Calculated properties

Within r2SCAN meta-GGA, O₁₅Pd₂V₈ (C2/c, monoclinic) is found to have a largest atomic moment of 1.51 μB and a magnetisation of 0.81 T. Ni3Rh13 (Amm2) was studied in r2SCAN meta-GGA, where its largest atomic moment equals 1.10 μB, its magnetisation equals 0.63 T, its size of the spin polarisation at Fermi level equals 1 % and its lead of parallel spins over the best other order equals 29.6 meV per magnetic atom. shandite-type Co₃S₂Sn₂ was studied in r2SCAN meta-GGA (remark: the magnetic order is undecided), where its largest atomic moment equals 0.44 μB, its magnetisation equals 0.11 T, its size of the spin polarisation at Fermi level equals 100 % and its lead of parallel spins over the best other order equals 4 meV per magnetic atom. In experiments on it, the ordered moment is 0.28 μB (rhombohedral shandite, single crystal, for Co, 8 K, elastic neutron scattering) and the net moment is 0.129 μB/atom (roughly, at 2 K, by SQUID magnetometry, on a single crystal). Within r2SCAN meta-GGA, Ga₄Mn₃Ni₉ (P4/mmm, tetragonal) is found to have a largest atomic moment of 3.62 μB, a magnetisation of 0.95 T, a size of the spin polarisation at Fermi level of 0.00 % and a lead of parallel spins over the best other order of 24 meV per magnetic atom. Within r2SCAN+U, hexavanadium tridecaoxide (C2/m, monoclinic) (remark: the magnetic order is undecided) is found to have a largest atomic moment of 0.80 μB, a magnetisation of 0.21 T, a size of the spin polarisation at Fermi level of 100 % and a lead of parallel spins over the best other order of 1 meV per magnetic atom. Co₂Fe₅ (R3̄m, rhombohedral) was studied in r2SCAN meta-GGA, where its largest atomic moment equals 3.00 μB, its magnetisation equals 2.50 T, its size of the spin polarisation at Fermi level equals 6 % and its lead of parallel spins over the best other order equals 200 meV per magnetic atom. Within r2SCAN meta-GGA, quaternary Heusler AlCoFeV (F4̄3m, cubic) is found to have a largest atomic moment of 1.51 μB, a magnetisation of 0.00 T and a size of the spin polarisation at Fermi level of 0.00 %. Within r2SCAN+U, O₄ScW (Cmmm, orthorhombic) is found to have a largest atomic moment of 0.45 μB, a magnetisation of 0.00 T and a lead of parallel spins over the best other order of -2 meV per magnetic atom.